DFT results

Formula, Symmetry, System, Functional, Remark, Result, experiment
NaIn, Fd-3m, -, DFT-PBE, -, average volume per atom 25.7 A^3/atom, volume = 24.63 Å³/atom (diffraction)
WTiN, "Pmn2_1, no. 31", -, DFT-PBEsol, -, crystal density 11.51 g/cm^3; ⟨d_NN⟩ 2.058 Å; a 2.920 Å; unit cell dimension b 5.192 Å; lattice constant c 4.676 Å; ⟨d⟩ from the W site to its 3 NNs 2.099 Å, -
GaAl2P2As, "I-4m2, no. 119", -, DFT-PBE, -, elastic constant C13 55.10 GPa; elastic constant C33 117.5 GPa; elastic constant C44 56.84 GPa; ν_H 0.253; empirical-model Hv 6.776 GPa; v_L (polycrystal) 6.425 km s⁻¹, -
Rh, Fm-3m, -, PET-OMAD-S (machine-learned potential), -, average volume per atom 13.5 A^3/atom, volume = 13.75 Å³/atom (diffraction)
SnSi3, Fmm2, -, GFN1-xTB (tight binding), -, average volume per atom 25.4 A^3/atom, -
MgSnN2, R-3m, on the lattice of MgGeN2, HSE06@PBE, -, calculated smallest direct gap 5.051 eV, "unstrained MgSnN2 (alloy, Fm-3m): band gap = 2.3 eV"
zinc-blende mercuric telluride, -, at a pressure of 8 GPa, PBE+D3(BJ), -, average volume per atom 31.0 A^3/atom, HgTe (F-43m) at ambient pressure: volume = 34.01 Å³/atom (diffraction)
NbWMo2, "Cmmm, no. 65", -, DFT-PBEsol, -, electrical resistivity at 300 K 4.8 μΩ cm, -
rock-salt PbSe, Fm-3m, at 6 GPa, DFT-PBE, -, G_VRH 32.69 GPa; Hill-averaged Young's modulus 85.13 GPa; elastic constant C11 181.6 GPa; elastic constant C12 16.80 GPa; elastic constant C44 15.58 GPa; ν_H 0.302, "PbSe (Fm-3m) at ambient pressure: shear modulus = 26.2 GPa (isotropic average of measured elastic constants), Young's modulus = 65.2 GPa (300 K, ultrasonic pulse-echo), Poisson's ratio = 0.29 (300 K, ultrasonic pulse-echo); PbSe (cubic, Fm-3m) at ambient pressure: C44 = 15.53 GPa (single crystal, 298 K); PbSe (rock salt, Fm-3m) at ambient pressure: C11 = 123.7 GPa (298 K), C12 = 19.3 GPa (298 K)"
Al3Ag, "P4/mmm, no. 123", -, DFT-PBE, -, average volume per atom 16.8 A^3/atom, -
AlBNP, "P3m1, no. 156", -, DFT-PBE, doubtful, electron effective mass m* 0.27 m_0, -
hcp Zn, P63/mmc, at 8 GPa, DFT-PBEsol, -, average volume per atom 13.2 A^3/atom, Zn (P63/mmc) at ambient pressure: volume = 15.21 Å³/atom (diffraction)
CdZn2Se2Te, P3m1, -, DFT-PBEsol, -, average volume per atom 26.1 A^3/atom, -
HfNbSi, "P3m1, no. 156", -, DFT-PBE, -, calculated band gap E_g 0.00 eV, -
Lu3TiN4, "Pm-3m, no. 221", -, PET-OMAD-S (machine-learned potential), -, G_VRH 165.0 GPa; Hill-averaged Young's modulus 384.6 GPa; maximum zone-centre phonon frequency ω_max of the modelled cell 521.3 cm^-1; excess enthalpy over a mechanical mixture of Fm-3m LuN and Fm-3m TiN 83.94 meV atom⁻¹; ν_H 0.166; v_L (polycrystal) 6.100 km s⁻¹, -
zirconium monosulfide, "P4/nmm, no. 129", under +4.5% shear between [100] and [001], DFT-PBEsol, -, dimensionless electron–phonon coupling λ_el-ph 1.219; conduction-electron mean free path at 300 K 2.886 nm, -
Ca2PdO3, Immm, -, DFT-PBEsol, -, lowest zone-center optical phonon frequency (negative if imaginary) -189.0 cm^-1, -
ZnO, F-43m, +1% biaxial strain in the (001) plane, WC, -, hole effective mass m_h* harmonically averaged over directions 0.315 m_0; strain-induced change in total energy 0.700 meV atom⁻¹; mean in-plane normal stress in the tension-positive convention 0.952 GPa, unstrained ZnO (P63mc): hole mass = 0.59 m_e (overall value)
rock-salt tantalum monocarbide, -, under biaxial strain of +1.6% in the (001) plane, DFT (r2SCAN), -, lowest zone-center optical phonon frequency (negative if imaginary) 485.6 cm^-1; phonon contribution to the basal-plane electrical resistivity at 300 K 29.14 μΩ cm; phonon contribution to the c-axis resistivity at 300 K 19.56 μΩ cm; dimensionless electron–phonon coupling λ_el-ph 1.193; conduction-electron mean free path at 300 K 2.948 nm, "unstrained TaC (Fm-3m): electron–phonon coupling constant = 0.62; unstrained TaC (NaCl type, Fm-3m): resistivity = 30 μΩ cm; unstrained TaC (cubic face-centered, Fm-3m): resistivity = 24 μΩ cm"
zinc-blende aluminum arsenide, "F-43m, no. 216", uniaxially strained by +3% along [001], LAK, -, strain-induced change in total energy 5.866 meV atom⁻¹; uniaxial normal stress (compression negative) 2.740 GPa, -
orthorhombic platinum silicide, -, -, DFT-PBEsol, -, average volume per atom 14.8 A^3/atom, volume = 14.95 Å³/atom (diffraction)
Ta2WCN2, "P3m1, no. 156", -, DFT-PBEsol, -, mean density of states in a window of roughly ±0.2 eV centred on E_F 0.113 states/eV per atom; G_VRH 257.4 GPa; Hill-averaged Young's modulus 627.7 GPa; elastic constant C11 675.4 GPa; elastic constant C12 233.4 GPa; elastic constant C13 167.2 GPa, -
Li2CuPb, "F-43m, no. 216", -, DFT (r2SCAN), -, elastic constant C44 48.62 GPa; ν_H 0.256; v_L (polycrystal) 3.516 km s⁻¹; isotropic aggregate V_S 2.013 km s⁻¹; Debye temperature from elastic wave velocities 262.1 K, -
RbO3Br, "R3m, no. 160", under biaxial strain of -1% in the (0001) plane, DFT-PBEsol, -, lowest zone-center optical phonon frequency (negative if imaginary) 75.98 cm^-1, -